Calculated properties

## rhombohedral CoPd2PtTe6 in R-3, at 2 GPa
AM05 results
mean atomic volume: 21.8 A^3/atom

## tetragonal Cu2AuIn in P4/mmm
PET-OMat-S (machine-learned potential) results
remark: without LO-TO splitting
highest Γ-point phonon frequency: 178 cm^-1

## In2AlSb2As in Cm
PET-MAD-S 1.6 (machine-learned potential) results
mean atomic volume: 30.7 A^3/atom

## triclinic C4H6Cl10Ge4 in P-1, -1% uniaxial strain along [010]
HSE06+D3 results
theoretical direct band gap: 5.396 eV
strain-induced change in total energy: 0.162 meV/atom
longitudinal stress in uniaxial tension (+) or compression (−): -0.109 GPa

## Mg3Cd2HgSe6 in P3m1, at 2 GPa
HSE06 results
theoretical E_gap: 1.72 eV

## rhombohedral Ca2Ni3P in R-3m
PBEsol+SOC results
density of states within about 0.2 eV of the Fermi energy: 0.543 states/eV per atom

## Al4AsP3S8Se8 in C2
PET-OMat-S (machine-learned potential) results
lowest zone-center optical phonon frequency (negative if imaginary): 44.06 cm^-1

## triclinic C4H5BrClN3 in P-1, at 1.5 GPa
LDA results
remark: doubtful
average electron effective mass: 3.88 m₀

## monoclinic CdGaSiN3 in Cc
PBEsol results
lowest photon energy hν with α ≥ 10 μm⁻¹: 3.501 eV
optical reflectivity at a wavelength of 589 nm: 19.55 %
refractive index at 589 nm: 2.585
extinction coefficient at 589 nm: 0.000
refractive index at 193 nm: 2.548
extinction coefficient at 193 nm: 1.209

## triclinic La3NdTe4Cl4 in P-1
PET-OMat-S (machine-learned potential) results
ΔHf: -2.03 eV/atom

## fcc cobalt, -1% uniaxial strain along [001]
MGGAC results
density of states within about 0.2 eV of the Fermi energy: 0.590 states/eV per atom
mean carrier speed at the Fermi energy: 5.457 10⁵ m/s
spin polarization P close to the Fermi level: -57.96 %
max. atomic spin moment ms: 1.886 μ_B
lab value: Co (cubic close-packed (fcc), nanocrystalline, Fm-3m): ordered moment = 1.8 μB (film, 21.6 nm, for Co, 300 K, SQUID magnetometry)

## tetragonal RbMg4As3 in P4/mmm, on the lattice of RbMg4Sb3
LDA results
hole eff. mass (directional harmonic avg.): 0.746 m₀

## WNi4 in I4/m, on the lattice of MnNi4
LDA results
density of states within about 0.2 eV of the Fermi energy: 0.815 states/eV per atom

## rhombohedral MgY2HfO6 in R-3
PBEsol results
εs: 18.1

## tetragonal CdZnTe2 in P-4m2, +3% uniaxial strain along [110], other dimensions held
Stillinger-Weber (force field) results
strain-induced change in total energy: 6.030 meV/atom
longitudinal stress in uniaxial tension (+) or compression (−): 2.055 GPa

## triclinic BeAg2SiS4 in P1
PET-OMAD-S (machine-learned potential) results
compression modulus: 72 GPa

## tetragonal Pb4HgSeTe4 in I4/mmm
SCAN+rVV10 results
mean atomic volume: 32.2 A^3/atom

## orthorhombic MnFeGe in Pmmn, at 2 GPa
rev-vdW-DF2+SOC results
net magnetic moment μ: 1.62 Bohr magnetons per atom

## monoclinic KrF3 in P21/c, at 1 GPa
HSE06+D3(BJ) results
mean atomic volume: 16.2 A^3/atom

## Ti2WPt3 in P3m1
r²SCAN results
remark: doubtful
mean atomic volume: 15.7 A^3/atom

## Cu4Al3 in C2/m
r²SCAN results
minimum nearest-neighbour distance for Cu: 2.502 Å

## trigonal MgDy2S3 in P-3m1
PET-OMat-S (machine-learned potential) results
ΔHf: -1.78 eV/atom

## CaCu3Si2 in C2/m
r²SCAN results
ΔHf: -0.30 eV/atom

## tetragonal Sr2Pt3AuGa4 in P-4m2, +1% biaxial strain in the (001) plane
r²SCAN results
a: 4.524 Å
cell length c: 9.931 Å
calculated density: 10.10 g cm⁻³
mean nearest-neighbour (NN) spacing: 2.700 Å
minimum first-shell coordination distance d_min of Pt: 2.502 Å
d_max from Pt to its first coordination shell: 2.582 Å